| compound | symmetry | case | functional | remark | result | lab value |
|---|---|---|---|---|---|---|
| Sc2Co | I4/mcm, #140 | - | rev-vdW-DF2 | - | lattice parameter along the a axis 6.234 angstrom; lattice parameter c 5.601 angstrom | a = 6.375, c = 5.616 Å (CuAl2 type) |
| distorted rutile molybdenum dioxide | - | - | r2SCAN meta-GGA | - | formation energy per atom -2.1 eV per atom | formation enthalpy -588 kJ/mol (298 K) |
| Tl3PS4 | Pnma | - | HSEsol | - | lattice parameter along the a axis 8.768 angstrom; unit-cell edge length b 10.758 angstrom; lattice parameter c 8.985 angstrom | a = 8.733, b = 10.849, c = 8.959 Å (diffraction, on the paper's own axes) |
| Bi2I4O13 | P2_12_12_1, #19 | structure relaxed at the r²SCAN level | HISS | - | calculated energy gap 5.1 eV | - |
| cesium manganese bromide | P6_3/mmc, #194 | - | r2SCAN+U+rVV10 | - | C33 46.0 GPa; C44 4.1 GPa; C66 11.5 GPa | C33 39.3 GPa (single crystal, 298 K, ultrasonic phase comparison), C44 2.9 GPa (single crystal, 298 K, ultrasonic phase comparison) |
| yellow-phase cesium tin iodide | Pnma, #62 | after r2SCAN+rVV10 structural relaxation | evGW0 | - | calculated minimum vertical gap between the valence and conduction bands 3.62 eV | - |
| Cd4As2Br3 | Pa-3, #205 | - | DFT-LDA | - | calculated minimum vertical gap between the valence and conduction bands 0.99 eV | - |
| hexagonal gallium nitride | - | - | r2SCAN0 | - | compression modulus 214 GPa | bulk modulus 188 GPa (hexagonal) |
| BaAl4Se7 | Pc | - | HSE06+D3 | - | lattice parameter along the a axis 7.554 angstrom; unit-cell edge length b 6.431 angstrom; lattice parameter c 14.479 angstrom; unit cell parameter beta 121.24 degrees | - |
| 1T-titanium diselenide | - | - | SCAN | - | C33 26.1 GPa; C44 8.2 GPa; C66 44.0 GPa | C33 39 GPa, C44 14.3 GPa, C66 39 GPa (trigonal, single crystal, inelastic neutron scattering) |
| rutile-type iridium oxide | - | - | revTPSS | - | Ir spin magnetic moment m_s 0.00 Bohr magnetons | - |
| CaAlSiN3 | Cc | - | r2SCAN+rVV10 | - | cohesion energy 5.78 eV per atom | - |
| C15 YIr2 | Fd-3m | - | r2SCAN+D4 | - | lattice parameter along the a axis 7.519 angstrom | a = 7.524 Å (C15 Cu2Mg type) |
| pyrophanite (manganese titanate) | - | - | r2SCAN+D4 | - | formation energy per atom -2.9 eV per atom | formation enthalpy -1358.5 kJ/mol (298 K) |
| Zr5Ge3 | P6_3/mcm, #193 | - | rev-vdW-DF2 | - | magnetic moment 0.0 Bohr magnetons per atom | - |
| Na2ZnGe2Se6 | I4/mcm, #140 | - | DFT-LDA | - | lattice parameter along the a axis 7.566 angstrom; lattice parameter c 18.381 angstrom | a = 7.757, c = 18.734 Å (293 K, diffraction) |
| iron trigallide | P4_2/mnm, #136 | structure relaxed at the r²SCAN level | G0W0 from HSE06 | - | calculated energy gap 0.8 eV | - |
| double perovskite tricalcium tungstate | - | - | r2SCAN meta-GGA | - | cohesion energy 6.18 eV per atom | - |
| monoclinic copper germanium sulfide | - | - | r2SCAN meta-GGA | - | formation energy per atom -0.4 eV per atom | formation enthalpy -214 kJ/mol (by electromotive force measurements) |
| pyrite-type osmium diselenide | - | - | HSE06+D3 | - | mean atomic volume 17 Å³ per atom | volume 17.52 Å³/atom (diffraction) |
| KEuSiS4 | P2_1, #4 | - | HSEsol | - | lattice parameter along the a axis 6.449 angstrom; unit-cell edge length b 6.590 angstrom; lattice parameter c 8.543 angstrom; unit cell parameter beta 107.19 degrees | - |
| chalcostibite copper antimony disulfide | - | - | HSE06+D3 | without LO-TO splitting | highest-frequency Γ mode without LO–TO splitting 372 cm-1 | CuSbS2 (orthorhombic chalcostibite, Pnma): highest zone-centre phonon 332 cm⁻¹ (film, Raman spectroscopy) |
| zinc-blende gallium phosphide | F-43m, #216 | - | r2SCAN+D3 | - | top Γ-point phonon frequency ν_max with the long-range dipole-dipole (LO-TO) correction 402 cm-1; longitudinal optical phonon frequency at the Γ point 402 cm-1 | zone-centre LO phonon 403 cm⁻¹ (300 K, Raman) |
| inverse spinel cobalt gallate | Imma, #74 | - | vdW-DF3-opt2 | in its own antiferromagnetic order | magnetic moment 0.0 Bohr magnetons per atom | - |
| potassium fluoride | Fm-3m, #225 | - | B3LYP | of the electrons alone, at long wavelengths | n 1.37; Δn 0.000 | refractive index 1.355 (long-wavelength limit, n infinity) |
| calcium zinc oxysulfide | P6_3mc, #186 | - | revPBE+D3 | - | calculated minimum vertical gap between the valence and conduction bands 3.00 eV | optical gap 4.5 eV (the peak of the host exciton's band, not its onset, at 10 K, by luminescence excitation spectroscopy, on a powder) |
| PbO | P4/nmm | - | HSE06, corrected for spin-orbit coupling | - | calculated minimum vertical gap between the valence and conduction bands 2.71 eV | smallest direct gap 2.84 eV (300 K, optical absorption) |
| alpha-BiB3O6 | C2 | - | vdW-DF3-opt2 | - | mean atomic volume 11 Å³ per atom | volume 11.13 Å³/atom (diffraction) |
| D022 VAl3 | I4/mmm | - | BEEF-vdW | - | lattice parameter along the a axis 3.764 angstrom; lattice parameter c 8.298 angstrom | a = 3.78, c = 8.322 Å (tetragonal) |
| corundum-type rhodium(III) oxide | - | - | optB88-vdW | - | lattice parameter along the a axis 5.182 angstrom; lattice parameter c 13.943 angstrom | a = 5.108, c = 13.87 Å (corundum, low-temperature modification) |
| BaSnS2 | P2_1/c, #14 | - | HSE06+D3 | - | calculated minimum vertical gap between the valence and conduction bands 2.50 eV | band gap 2.4 eV (monoclinic) |
| TlGaTe2 | I4/mcm | - | rVV10 | - | calculated minimum vertical gap between the valence and conduction bands 0.45 eV | - |